Computed values

## ReO3-type scandium trifluoride
CHGNet 0.3.0+D3(BJ) (machine-learned potential) results
volume: 16.6 Å^3/atom
experiment: volume 16.15 Å³/atom (300 K, diffraction)

## Si3P4 in P31c
HSEsol results
calculated E_g: 1.31 eV

## hafnium zirconium titanium nitride (HfZrTi2N4) in Fmmm
r2SCAN results
calculated density: 8.104 g/cm^3
mean nearest-neighbour distance: 2.195 Å

## B2 MgAu in Pm-3m, at p = 4 GPa
LDA results
density of states within about 0.2 eV of the Fermi energy: 0.264 states/eV per atom
avg. Fermi velocity v_F: 13.13 10⁵ m/s

## indium hafnium oxide (In2Hf2O7) in C2/m
SevenNet-l3i5 (machine-learned potential) results
remark: doubtful: the cell is unstable against strain in DFT
Voigt–Reuss–Hill shear modulus: 28.72 GPa
E_VRH: 79.07 GPa
ν_H: 0.376
polycrystalline longitudinal sound velocity: 4.629 km s⁻¹
transverse elastic wave velocity in the polycrystal: 2.061 km s⁻¹
θ_D from the mean sound velocity: 277.1 K

## Sn8C7Ge in P3m1
rev-vdW-DF2 results
remark: doubtful
density of states within about 0.4 eV of the Fermi energy: 0.131 states/eV per atom

## 2H-carborundum, (0001) in-plane biaxial strain of -1.5%
Vashishta (force field) results
E_strain: 6.775 meV per atom
mean in-plane stress (negative in compression): -7.299 GPa

## Sn5C3Ge2 in R3m
LDA results
calculated E_g: 0.00 eV

## La-Y compound LaY in R-3m, at p = 4 GPa
PBE results
volume: 31.0 Å^3/atom

## manganese nickel chloride (MnNiCl4) in Cmmm, shear strain of +2.25% between the [001] and [010] directions
PBEsol+U results
net spin moment: 0.50 μB per atom

## SbNbP2I2 in P-6m2, lattice fixed to that of SbNbP2Br2
LDA results
density of states within about 0.2 eV of the Fermi energy: 0.483 states/eV per atom

## SnPtSe2S2, 2D form
PBEsol results
calculated E_g: 0.72 eV